DFT results

Task: estimate the PET-OMat-S (machine-learned potential) result for Ba2TiSnO6 (space group P4/mmm) ([110] axis strained uniaxially by +1.5%).
Answer: volume 14.0 Å³ per atom

Q: What does PET-OMat-S (machine-learned potential) give for ordered Ga0.25In0.75Sb (space group Amm2) (remark: without LO-TO splitting)?
A: The top optical phonon is 178 cm⁻¹.

Q: What does SevenNet-l3i5 (machine-learned potential) give for cubic perovskite lithium niobate?
A: The energy of formation is -2.31 eV per atom.
Experimentally, LiNbO3 (rhombohedral, R3c) has a formation enthalpy of -1342 kJ/mol (powder, 298 K, oxide melt solution calorimetry with thermochemical cycle).

Q: What does PW91 give for Ni2AuPb (space group Fm-3m)?
A: The density of states within about 0.2 eV of the Fermi level is 0.617 states/eV per atom and the mean Fermi velocity is 5.744 10⁵ m/s.

Task: estimate the PBE result for α-quartz germania (+1.5% (11-20) biaxial strain) (remark: doubtful).
Answer: hole mass (harmonic mean over directions) 5.234 m_e

Task: estimate the PBEsol result for Sr2ZrMoO6 (space group P4/mmm).
Answer: density 5.778 g/cm³, mean distance to the nearest neighbour 2.173 Å, lattice constant a 4.022 Å, lattice constant c 8.144 Å and mean distance from the Mo site to its 6 nearest neighbours 2.007 Å

Task: estimate the GW (G0W0 from PBE) result for LuF3 (space group P-3m1) (-3.6% uniaxial strain along [0001]) (remark: doubtful).
Answer: computed band gap 7.08 eV

Task: estimate the PET-MAD-S 1.6+D3(BJ) (machine-learned potential) result for ordered YGaAl0.5In0.5N3 (space group P1) (P1 configuration, 50% heteroatomic pairs).
Answer: volume 13.6 Å³ per atom

Task: estimate the TASK result for Cd2AsCl (space group R3m).
Answer: computed band gap 0.15 eV

Q: What does MACE-MPA-0+D3(BJ) (machine-learned potential) give for AgAlPt3O8 (space group R3m) (-2% (0001) biaxial strain)?
A: The energy relative to the unstrained cell is 8.208 meV/atom and the mean in-plane stress, positive in tension is -5.630 GPa.

Task: estimate the SevenNet-l3i5 (machine-learned potential) result for Li2InCd (space group Fm-3m).
Answer: lowest optical phonon at the zone centre (negative if imaginary) 61.78 cm⁻¹

Q: What does revPBE give for LuScO2Br2 (space group P4mm)?
A: The computed band gap is 3.52 eV.

Q: What does PBEsol give for cinnabar cadmium telluride (space group P3_121) (at the lattice parameters of HgTe)?
A: The elastic constant C44 is 19.75 GPa, the Poisson's ratio (Hill average) is 0.276, the longitudinal speed of sound in a polycrystal is 2.900 km/s, the transverse speed of sound in a polycrystal is 1.614 km/s and the elastic Debye temperature is 172.3 K.
Experimentally, unstrained CdTe (F-43m) has a longitudinal speed of sound of 3.08 km/s. Experimentally, unstrained CdTe (phase not stated) has a Debye temperature of 158 K (bulk value). Experimentally, unstrained CdTe (zincblende, F-43m) has a Poisson's ratio of 0.41 and a transverse speed of sound of 1.7 km/s (300 K).

Q: What does MACE-MPA-0+D3(BJ) (machine-learned potential) give for Ga2TeSe (space group P-3m1) (-1.2% uniaxial strain along [0001])?
A: The energy relative to the unstrained cell is 0.558 meV/atom and the uniaxial stress, positive in tension is -0.558 GPa.

Q: What does PBE+U give for K2CrAuF8 (space group Immm)?
A: The energy of formation is -2.44 eV per atom.

Q: What does r2SCAN+rVV10 give for CeRuPO (space group P4/nmm) (remark: doubtful: the average over energy may be far from the value at the Fermi level itself, and can even change the other way)?
A: The density of states within about 0.2 eV of the Fermi level is 0.636 states/eV per atom and the spin polarisation near the Fermi level is 71.25 %.